Computed values

[PW91] ZrNbF6 (Fm-3m): density of electronic states g(E) within roughly 0.2 eV on either side of the Fermi level = 1.002 states/eV per atom
[WC] half-Heusler TaFeSb: me* = 0.34 mₑ
[r2SCAN] HfMoN2 (P-6m2): volume per atom = 12.6 Å3/atom
[optB88-vdW] HgS (mercuric sulfide) (P3121), at 1 GPa: volume per atom = 21.6 Å3/atom [experimental value: HgS (P3221) at ambient pressure: volume = 23.55 Å³/atom (diffraction)]
[optB88-vdW] SnSSe, sheet, +2.4% uniaxial strain along a shortest lattice vector: calculated E_gap = 0.78 eV
[PET-OMat-S (machine-learned potential)] TiMoN2O2 (C2/m), -0.5% biaxial strain in the (010) plane: volume per atom = 12.7 Å3/atom
[GW (G0W0@PBE)] TiO2 (titania) (P42/mnm), on the lattice of SnO2: calculated E_gap = 2.47 eV [experimental value: unstrained TiO2 (anatase, I41/amd): band gap = 3.2 eV]
[r2SCAN] Ag2LiScCl6 (Fm-3m), at 3 GPa: me* = 0.37 mₑ
[EAM (force field)] CuAl3 (R-3m), +1% biaxial strain in the (11-20) plane: strain energy = 1.899 meV atom⁻¹, half-trace of the in-plane stress tensor (compression negative) = 2.105 GPa
[r2SCAN] Pd2Ni5 (C2/m), spins ferromagnetic: density of electronic states g(E) within roughly 0.2 eV on either side of the Fermi level = 1.251 states/eV per atom, near-EF spin polarization = -81.46 %, largest atomic spin magnetic moment = 0.837 μ_B
[AM05] B1 aluminium nitride: volume per atom = 8.3 Å3/atom [experimental value: AlN (P63mc): volume = 10.43 Å³/atom (diffraction)]
[PET-OMAD-S+D3(BJ) (machine-learned potential)] HfSSe (P3m1), +1.5% biaxial strain in the (0001) plane (remark: without LO-TO splitting): highest phonon wavenumber at q = 0 (without LO–TO splitting) = 297 cm-1
[LDA] Ta6VSiC4 (P-6m2): calculated E_gap = 0.00 eV
[MACE-MPA-0 (machine-learned potential)] NaGe5 (P-421m), +2% uniaxial strain along [110]: volume per atom = 22.1 Å3/atom
[r2SCAN+rVV10] rhombohedral bismuth triselenide (R-3m): volume per atom = 29.1 Å3/atom [experimental value: volume = 28.38 Å³/atom (diffraction)]
[PET-OMat-S (machine-learned potential)] InScMn2O6 (P-3m1), -3.6% biaxial strain in the (0001) plane: strain energy = 28.36 meV atom⁻¹, half-trace of the in-plane stress tensor (compression negative) = -11.35 GPa
[r2SCAN] Ba2CaWO6 (barium calcium tungsten oxide) (I4/m), -4.5% biaxial strain in the (110) plane: strain energy = 60.30 meV atom⁻¹, half-trace of the in-plane stress tensor (compression negative) = -15.42 GPa
[r2SCAN] ScAlO3 (scandium orthoaluminate) (Cm): minimum first-shell coordination distance d_min of Al = 1.781 Å, longest Al–X distance (X = first-shell neighbor) = 2.047 Å
[r2SCAN] Ca2HfZrO6 (P4/mmm): me* = 0.53 mₑ
[PET-OMAD-S (machine-learned potential)] In4PAs2Sb (I-42m) (remark: without LO-TO splitting): highest phonon wavenumber at q = 0 (without LO–TO splitting) = 307 cm-1
[PBE] WS2 (P63/mmc), +2% uniaxial strain along [11-20] (remark: doubtful: it includes the strain energy of another functional's geometry): strain energy = -0.450 meV atom⁻¹
[GLLB-SC] ordered Ge1.5Si1.5N4 (P-6), +1.5% biaxial strain in the (0001) plane: me* = 0.34 mₑ
[PET-OMat-S (machine-learned potential)] Fe13Mn3 (P4/mmm): formation energy = 0.04 eV/atom
[MACE-MPA-0 (machine-learned potential)] fluorite hafnium(II) hydride (Fm-3m): volume per atom = 8.8 Å3/atom [experimental value: HfH2 (I4/mmm): volume = 8.79 Å³/atom (diffraction)]